crystal; space group; system; method; remark; result; experimental value
K4Ba4AsP3; P-43m; -; DFT (PBEsol); -; mean atomic volume 36.3 Å³ per atom; -
orthorhombic Ta₄ZrNbW₂Co₄; Amm2; +0.75% (001) biaxial strain; DFT-LDA; -; average DOS within approximately ±0.4 eV of the Fermi level 0.966 states/eV per atom; -
L12 TiPd₃; -; uniaxial strain ∥ [111]: -3%; LAK; -; mean atomic volume 15.5 Å³ per atom; unstrained TiPd3 (Pm-3m): volume 13.94 Å³/atom (diffraction)
alpha-Co; P6₃/mmc; -; r2SCAN meta-GGA; doubtful; average electron speed at the Fermi level 3.616 10⁵ m/s; -
rhombohedral Ca₂Rh₃Al; R-3m; -; LAK; -; average DOS within approximately ±0.2 eV of the Fermi level 0.439 states/eV per atom; -
Mo2PtAu; Cmmm; on the lattice of Nb2PtAu; HSE06 hybrid DFT; -; computed VBM–CBM gap 0.00 eV; -
TaFeIrAl; F-43m; -; LDA+SOC; -; magnetic moment per atom 0.24 Bohr magnetons per atom; -
orthorhombic Ag₃Al₅; Amm2; -; HSE06 hybrid DFT; -; mean atomic volume 16.7 Å³ per atom; -